Calculations on CuLaO$_2$ (P6$_3$/mmc) (+0.5% biaxial strain in the (0001) plane) with PBE0 yield a computed lowest direct band-gap energy E$_{dir}$ of 4.706 eV.

With r2SCAN+rVV10, we obtain for Ga$_2$In$_2$AsP$_2$Sb (P2) (+2% biaxial strain in the (100) plane) (remark: doubtful: the gap is so narrow that the bands may be crossed or inverted) a computed lowest direct band-gap energy E$_{dir}$ of 0.065 eV.

With HSE06, we obtain for GaCsGeBrCl$_5$ (P1) a computed lowest direct band-gap energy E$_{dir}$ of 4.078 eV.

With r2SCAN+rVV10, we obtain for CaSrGe$_2$Se$_4$ (P2/m) (+1.2% biaxial strain in the (001) plane) a computed lowest direct band-gap energy E$_{dir}$ of 1.545 eV.

With vdW-DF-C09, we obtain for LuSi$_2$NbO$_8$ (I$\bar{4}$) a computed lowest direct band-gap energy E$_{dir}$ of 2.675 eV.

Calculations on Hg$_3$MgSSe$_2$Te (Cm) (-1.2% biaxial strain in the (100) plane) with HSE06 yield a computed lowest direct band-gap energy E$_{dir}$ of 0.870 eV, an E$_{strain}$ of 2.307 meV atom⁻¹ and an average in-plane stress (σ$_{xx}$ + σ$_{yy}$)/2 (tensile > 0) of -1.047 GPa.

With HISS, we obtain for In$_4$HgSb$_4$Se (R3m) a computed lowest direct band-gap energy E$_{dir}$ of 0.446 eV and a hole conductivity effective mass (directional harmonic mean) of 0.090 m_e.

With HSE06, we obtain for TaAu$_3$Se$_2$Te$_2$ (Cmm2) a computed lowest direct band-gap energy E$_{dir}$ of 2.079 eV.

In experiments on ZnMgO2 (alloy, P63mc), the band gap is 4.5 eV (film). Calculations on ZnMgO$_2$ (P$\bar{4}$m2) (+2% biaxial strain in the (001) plane) with B3LYP yield a computed lowest direct band-gap energy E$_{dir}$ of 3.869 eV.

In experiments on unstrained CdSe (P63mc), the band gap is 1.74 eV (300 K). Calculations on cadmium(II) selenide (R3m) (-3% uniaxial strain along [1-100], other dimensions held) with TASK yield a computed lowest direct band-gap energy E$_{dir}$ of 1.999 eV.

Calculations on SnHg$_2$CdTe$_4$ (I$\bar{4}$) with HSE06 yield a computed lowest direct band-gap energy E$_{dir}$ of 1.541 eV and a hole conductivity effective mass (directional harmonic mean) of 0.624 m_e.

Calculations on HgPSeS$_2$ (C2/m) (on the lattice of ZnPSeS2) with optB88-vdW yield a computed lowest direct band-gap energy E$_{dir}$ of 1.020 eV.

With EV93, we obtain for Lu$_2$CdSiO$_6$ (R$\bar{3}$) a computed lowest direct band-gap energy E$_{dir}$ of 4.116 eV.

With LDA, we obtain for Al$_4$PAsSb$_2$ (Amm2) (on the lattice of Ga4PAsSb2) a computed lowest direct band-gap energy E$_{dir}$ of 0.607 eV.

With LDA, we obtain for NaCsSeF6 (P312) ((0001) in-plane biaxial strain of -1%) a computed lowest direct band-gap energy E$_{dir}$ of 4.511 eV.

When unstrained Ag2CdSiS4 (Pmn21) is measured, the band gap is 2.56 eV (powder, diffuse reflectance). With PBEsol, we obtain for Ag2CdSiS4 (Pmn21) (+2.4% biaxial strain in the (010) plane) a computed lowest direct band-gap energy E$_{dir}$ of 0.958 eV.

As measured, unstrained SrO (NaCl structure, Fm-3m) has a smallest direct gap of 5.79 eV (2 K, at X). Calculations on B1 strontia (+1.6% biaxial strain in the (001) plane) with HSE06 yield a computed lowest direct band-gap energy E$_{dir}$ of 4.865 eV.

With HSE06, we obtain for Ag$_2$CaSe$_2$ (P$\bar{3}$m1) (on the lattice of SrAg2Se2) a computed lowest direct band-gap energy E$_{dir}$ of 1.434 eV.

Calculations on LiCa2AgBr6 (R3) with PBEsol0+SOC yield a computed lowest direct band-gap energy E$_{dir}$ of 5.165 eV.

With evGW0@r2SCAN, we obtain for AlIn$_2$ScN$_4$ (R3m) (+2% biaxial strain in the (0001) plane) a computed lowest direct band-gap energy E$_{dir}$ of 2.604 eV.

Calculations on PbNa$_2$K$_2$O$_4$ (C2/m) with GW (G0W0@r2SCAN) yield a computed lowest direct band-gap energy E$_{dir}$ of 2.290 eV.

Calculations on LaInO3 (P63/mmc) (at 4 GPa) with PBEsol0 yield a computed lowest direct band-gap energy E$_{dir}$ of 4.703 eV.

Calculations on Al$_3$P$_2$As (I$\bar{4}$m2) (at 1 GPa) with DD-RSH-CAM yield a computed lowest direct band-gap energy E$_{dir}$ of 2.680 eV.

Calculations on Al$_3$InPAs$_3$ (Pmm2) (-3% uniaxial strain along [010]) with DD-r2SCANH yield a computed lowest direct band-gap energy E$_{dir}$ of 2.069 eV.

With evGW@r2SCAN, we obtain for HgYCsBr$_6$ (P312) a computed lowest direct band-gap energy E$_{dir}$ of 5.137 eV.

With r²SCAN, we obtain for Cs4AuHCl2 (P2/m) (+1.5% uniaxial strain along [010]) a computed lowest direct band-gap energy E$_{dir}$ of 2.791 eV.

Calculations on AuCaSrAs (F$\bar{4}$3m) with GW (G0W0@HSE06) yield a computed lowest direct band-gap energy E$_{dir}$ of 0.813 eV.

With HISS+SOC, we obtain for PtZrSSe$_3$ (P3m1) (+2.25% biaxial strain in the (0001) plane) a computed lowest direct band-gap energy E$_{dir}$ of 1.322 eV.

With HSE06+D3(BJ), we obtain for Nb3VO10 (Pm) a computed lowest direct band-gap energy E$_{dir}$ of 3.206 eV.

With r²SCAN, we obtain for TlLi$_2$As (Fm$\bar{3}$m) (on the lattice of Li2TlSb) a computed lowest direct band-gap energy E$_{dir}$ of 0.199 eV.

As measured, unstrained GaN (wurtzite, P63mc) has a band gap of 3.42 eV (300 K). Calculations on wurtzite gallium(III) nitride (P6$_3$mc) (-1.2% uniaxial strain along [1-100]) with N12-SX yield a computed lowest direct band-gap energy E$_{dir}$ of 3.426 eV.

Calculations on Al$_4$InSb$_5$ (Cm) with HSE06 yield a computed lowest direct band-gap energy E$_{dir}$ of 1.804 eV, a hole conductivity effective mass (directional harmonic mean) of 0.180 m_e, a Voigt–Reuss–Hill shear modulus of 30.75 GPa, a Hill-averaged Young's modulus of 77.45 GPa, a ν$_{VRH}$ of 0.259 and a Vickers hardness predicted by an empirical model of 4.643 GPa.